DFT results

compound & symmetry & system & measured & functional & result \\
\hline
AlPS4 & P-42c & Sn atom occupying an Al lattice site (SnAl), 1 in 4 & - & r2SCANh & calculated largest energy gap near the Fermi level 1.230 eV; calculated HOMO-LUMO energy gap ΔE_HL 0.869 eV; net magnetic moment of the simulation cell (spin only) 1 μ_B; largest atomic spin magnetic moment 0.195 μ_B \\
Ge2Sc2Te5 & P-3m1 & - & - & r²SCAN & calculated largest energy gap near the Fermi level 0.716 eV; calculated HOMO-LUMO energy gap ΔE_HL 0.716 eV \\
Ba2ZrSnO6 & P4/mmm & neutral Sn interstitial, 30-atom cell & undoped BaZr0.5Sn0.5O3 (alloy, Pm-3m): band gap = 4.2 eV (UV-vis diffuse reflectance at room temperature) & HSE06@PBE & calculated largest energy gap near the Fermi level 2.586 eV; calculated HOMO-LUMO energy gap ΔE_HL 1.004 eV \\
Cu2O & Pn-3m & Mn atom occupying a Cu lattice site (MnCu), 1 in 16 & undoped Cu2O (Pn-3m): band gap = 2.2 eV (direct) & GGA-PBEsol & calculated largest energy gap near the Fermi level 0.271 eV; calculated HOMO-LUMO energy gap ΔE_HL 0.000 eV \\